First-principles data

compound & space group & system & functional & computed smallest direct gap [eV] & measured \\
\hline
WSTe & P6_3mc & - & HSE06@PBE & 1.996 & - \\
LiLaW2O8 & I-4 & - & r²SCAN & 4.452 & - \\
NaLiTaNbO6 & R3 & -1% (10-10) biaxial strain & PBE0@PBE & 5.777 & - \\
PbIBr & P4/nmm & - & PW91 & 1.832 & - \\
LuScO3 & P3m1 & - & HSE & 5.671 & - \\
B5P3As2 & R3m & - & HSE & 3.512 & - \\
ZrGeO4 & R-3m & +1.2% shear strain between [1-100] and [0001] & HSE06@PBE & 6.274 & - \\
Li9P2N & R-3m & +3% (10-10) biaxial strain & HSE06@PBE & 2.008 & - \\
lithium niobite (LiNbO2) & - & under uniaxial strain of -3.6% in the [0001] direction, other dimensions fixed & GGA-PBE & 1.538 & - \\
Al2AsBi & P-4m2 & in the unit cell of Al2AsSb & B3LYP & 1.292 & - \\
LiLaNb2O7 & I-4m2 & - & HSE & 3.330 & - \\
Ga3AlO6 & Cm & - & PBE0@PBE & 5.371 & Al0.5Ga1.5O3 (alloy, monoclinic beta, C2/m): band gap = 5.15 eV (film, XPS energy loss onset) \\